Within PBEsol+DMFT, a neutral missing Co atom in CoPtPdNi (space group I4̄m2, tetragonal) (supercell of 32 atoms) is found to have a largest lasting moment of a d shell in the paramagnet of 1.704 μB and a largest instantaneous moment of a d shell of 1.948 μB.

A Ge-on-Si substitution (6-fold site) in Ni₃Si₄ (space group R3̄m, rhombohedral) (1 out of 16) was studied in DFT-r2SCAN, where its substitution energy equals 0.27 eV.

InAl₄N₂P₃ (space group R3m, rhombohedral) was studied in DFT-PBEsol (remark: without LO-TO splitting), where its highest zone-center phonon equals 702 cm-1.

Within r2SCAN+D3(BJ)+SOC, a neutral Rh vacancy in RhCu2Zn5 (space group C2/m) (32-atom cell, from the pure elements) (remark: doubtful: it includes the strain energy of another functional's geometry) is found to have a formation energy of 1.97 eV.

Within DFT-HSE06, Si substituting for Al in Pb2AlTaO6 (space group R-3) (1 in 4) (remark: doubtful) is found to have a net spin moment of the cell of 0.500 μB and a largest spin moment on one atom of 0.026 μB.

Within PBEsol+SOC, a Ni-on-In substitution in hexagonal InGaO₃ (space group P6₃/mmc, hexagonal) (1 out of 6) is found to have a net spin moment of the cell of 1.005 μB, a largest spin moment on one atom of 0.757 μB and a largest orbital moment on one atom, in size of 0.039 μB.

Rb₂AgCl₇ (space group C2/m, monoclinic) was studied in r2SCAN+D3(BJ)-ATM, where its volume equals 29.5 Å³/atom.

Within r2SCAN+SOC, the neutral He interstitial in YLuS₃ (space group Cmcm, orthorhombic) (30-atom supercell, elemental reference states) (remark: doubtful: it includes the strain energy of another functional's geometry) is found to have a formation energy of 1.26 eV.

Within rVV10, a nanosheet of RhGaSe₃ (space group P2₁/m, monoclinic) (2 ML) is found to have an ionization potential of 5.54 eV.

The (001) surface of La2NiAu2 (space group C2/m) (10.5 Å film) was studied in vdW-DF3-opt2, where its work function equals 3.25 eV.

Within DFT-HSE06, a neutral Sn vacancy in Ni9Sn2Sb (space group I4/mmm) (48-atom cell) is found to have a density of states within about 0.4 eV of the Fermi level of 0.488 states/eV per atom.

The (110) surface of LaYSc2O6 (space group Pmn21) (9.3 Å film) was studied in r2SCAN+D3(BJ)-ATM, where its electron affinity equals 1.28 eV.

Within r2SCAN+rVV10, an In-on-Al substitution in CrAlF₆ (space group P3̄1c, trigonal) (1 out of 6) is found to have a substitution energy of 4.59 eV.

Within HISS, MgCdZnSe₃ (space group Imm2, orthorhombic) is found to have a calculated band gap of 2.71 eV.

A (110)-oriented surface of TiTaW₂ (space group F4̄3m, cubic) (11.2 Å thin film) was studied in DFT-HSE06 (remark: doubtful: it includes the strain energy of another functional's geometry), where its surface energy equals 2.82 J/m2.

A P-on-Se substitution (site 1 of 2) in YCu₂BiO₂Se₂ (space group P4mm, tetragonal) (1 out of 8) was studied in DFT (LDA) (remark: doubtful: it includes the strain energy of another functional's geometry), where its substitution energy equals 0.94 eV.

Hf₄Ta₂Al₃C₃ (space group C2/c, monoclinic) was studied in rMS-RPBEl, where its density of states within about 0.4 eV of the Fermi level equals 0.318 states/eV per atom.

Within DFT-HSE06, a neutral missing S atom (site 6 of 6) in Zn₇S₆Se (space group R3m, rhombohedral) (supercell of 42 atoms) is found to have a calculated widest gap near the Fermi level of 2.585 eV and a calculated gap between filled and empty levels of 2.585 eV.

BaBiSbO₄ (space group C2/m, monoclinic) was studied in MACE-MPA-0+D3(BJ) (machine-learned potential), where its bulk modulus equals 25 GPa.

HfTaNb (space group P3m1, trigonal) was studied in DFT (LDA), where its density of states within about 0.4 eV of the Fermi level equals 1.310 states/eV per atom.

Within DFT-HSE06, ordered NiBr₁.₂₅Cl₀.₇₅ (space group P1, triclinic) (remark: doubtful: it includes the strain energy of another functional's geometry) is found to have an energy of mixing from NiCl2 and NiBr2 in the P21/c structure of 1.435 meV/atom.

Within DFT-r2SCAN, a (010)-oriented surface of La₃Y₂Au₃ (space group Immm, orthorhombic) (8.0 Å thin film) is found to have a calculated band gap of 0.00 eV.

Within r2SCAN+D3(BJ), a (101̄0)-oriented surface of tin monoarsenide (space group P6₃/mmc, hexagonal) (10.3 Å thin film) is found to have a surface energy of 0.73 J/m2.

The (111) surface of VW (space group Fd-3m) (14.1 Å film) was studied in MGGAC, where its work function equals 3.99 eV.

A vanadium-on-Ni substitution (8-fold site) in Ni₅Si₃ (space group P6₃/mcm, hexagonal) (1 out of 20) was studied in r2SCAN-L (remark: doubtful: it includes the strain energy of another functional's geometry), where its substitution energy equals 0.49 eV.

Within DFT-r2SCAN, a neutral Si antisite on the Cu site in Cu₂HgSiS₂Se₂ (space group C2, monoclinic) (32-atom supercell, elemental reference states) is found to have a formation energy of 2.73 eV.

triclinic cupric tungstate was studied in PBEsol+U (remark: not the ground state), where its largest spin moment on one atom equals 0.000 μB. Experimentally, it has an ordered moment of 0.67 μB (triclinic cuproscheelite, for Cu).

A (101)-oriented surface of CaNi₄Sb₂ (space group I4/mcm, tetragonal) (13.5 Å thin film) was studied in r2SCAN-L (remark: doubtful: it includes the strain energy of another functional's geometry), where its surface energy equals 1.11 J/m2.

Ag₂MnCr₂S₆ (space group C2/m, monoclinic) was studied in HISS, where its largest spin moment on one atom equals 3.592 μB.

Within DFT-PBEsol, CoNi4 (space group I4/m) is found to have an elastic constant C13 of 186.1 GPa, an elastic constant C33 of 326.5 GPa, an elastic constant C44 of 161.9 GPa, a largest spin moment on one atom of 1.741 μB, a Poisson's ratio (Hill average) of 0.288 and a longitudinal speed of sound in a polycrystal of 6.418 km/s.

A neutral missing Nb atom in TiNbZn₄ (space group F4̄3m, cubic) (supercell of 24 atoms) was studied in optB88-vdW, where its density of states within about 0.4 eV of the Fermi level equals 0.812 states/eV per atom.

Within PET-OMAD-S (machine-learned potential), CsRbSrSn₂S₄ (space group Cm, monoclinic) is found to have a volume of 30.3 Å³/atom.